Simulation summary

When AlCaB₃O₇ in Cmme, #67 is calculated with DFT (r2SCAN), the computed Eg^dir is 5.94 eV. When Sb₂TeSeS in R3m, #160 is calculated with r²SCAN+rVV10, the computed Eg^dir is 0.56 eV. We ran hybrid DFT (HSE06) on BeZnCuAg₃Si₂Se₇S in P1, #1 and found that its computed Eg^dir is 2.26 eV. When Co₃FeW₂Ti₂CaNaAs₆ in Pm, #6 is calculated with hybrid DFT (HSE06), the computed Eg^dir is 0.92 eV. We ran hybrid DFT (HSE06) on AlTcGe in I4mm, #107 and found that its computed Eg^dir is 1.64 eV. When Ga₃Se₂O₈F₅ in C2/c, #15 is calculated with hybrid DFT (HSE06), the computed Eg^dir is 5.40 eV, the D_calc is 4.18 g/cm^3 and the energy relative to the most stable decomposition products is 9 meV per atom. When MgKHF₂ in P4/mmm, #123 is calculated with hybrid DFT (HSE06), the computed Eg^dir is 7.37 eV. We ran r²SCAN+U+rVV10 on VTaO₅ in P4/n, #85 and found that its computed Eg^dir is 2.53 eV. We ran r²SCANh on ZnGeAsP in Cc and found that its computed Eg^dir is 1.77 eV, its computed fundamental gap including spin–orbit effects is 1.62 eV, its D_calc is 4.81 g/cm^3 and its energy relative to the most stable decomposition products is 3 meV per atom. We ran r²SCAN+rVV10 on BiIO₆Se in P2₁/c, #14 and found that its computed Eg^dir is 3.06 eV. When ZrS₂ in P-3m1, #164 is calculated with HSE06+D3, the computed Eg^dir is 2.21 eV, the D_calc is 4.02 g/cm^3 and the energy relative to the most stable decomposition products is -48 meV per atom. Measurements on it find a density of 3.82 g/cm³ (hexagonal, theoretical density). We ran hybrid DFT (HSE06) on Re₄TlRb₂CsTe₁₀ in R3, #146 and found that its computed Eg^dir is 1.63 eV. We ran hybrid DFT (HSE06) on β-B2O3 in Cmc21 and found that its computed Eg^dir is 11.01 eV. We ran hybrid DFT (HSE06) on SiO₂ in I-43m, #217 and found that its computed Eg^dir is 7.66 eV. Measurements on SiO2 (P42/mnm) find an optical gap of 8.75 eV (single crystal, 290 K, optical absorption threshold). We ran hybrid DFT (HSE06) on sinoite (Si₂ON₂) and found that its computed Eg^dir is 6.68 eV. We ran hybrid DFT (HSE06) on Zr4O5N2 in P1 and found that its computed Eg^dir is 3.54 eV. When SnPt₂SiSe₂ in R3, #146 is calculated with hybrid DFT (HSE06), the computed Eg^dir is 1.42 eV. We ran r²SCAN+U on TaNi₂Gd₃O₉ in P2₁/c, #14 and found that its computed Eg^dir is 3.78 eV. We ran hybrid DFT (HSE06) on chalcopyrite AlCuS₂ and found that its computed Eg^dir is 3.15 eV, its D_calc is 3.44 g/cm^3 and its energy relative to the most stable decomposition products is -89 meV per atom. In experiments on it, the band gap is 3.49 eV (300 K, optical) and the density is 3.45 g/cm³. When P in Cmc2₁, #36 is calculated with HSEsol, the computed Eg^dir is 2.35 eV, the D_calc is 2.32 g/cm^3 and the energy relative to the most stable decomposition products is 20 meV per atom. When P (black phosphorus (orthorhombic, layered), Cmce) is measured, the band gap is 0.26 eV (77 K, scanning tunnelling spectroscopy). When P (yellow (white) phosphorus, I-43m) is measured, the density is 1.82 g/cm³ (293 K). When Ga₂ZnGeN₄ in I-4, #82 is calculated with hybrid DFT (HSE06), the computed Eg^dir is 2.87 eV. Measurements on Ga2ZnGeN4 (alloy, P63mc) find a band gap of 3.02 eV. When Ga₃Sc₂La₃O₁₂ in Ia-3d, #230 is calculated with hybrid DFT (HSE06), the computed Eg^dir is 5.02 eV and the computed fundamental gap including spin–orbit effects is 4.99 eV. When BeB2 in F-43m is calculated with hybrid DFT (HSE06), the computed Eg^dir is 1.74 eV, the D_calc is 2.57 g/cm^3 and the energy relative to the most stable decomposition products is 72 meV per atom. Measurements on BeB2 (phase not stated) find a density of 2.42 g/cm³ (theoretical density). When SnHg₂Ag₃CsAs₄Se₁₂ in P-42c, #112 is calculated with hybrid DFT (HSE06), the computed Eg^dir is 1.81 eV.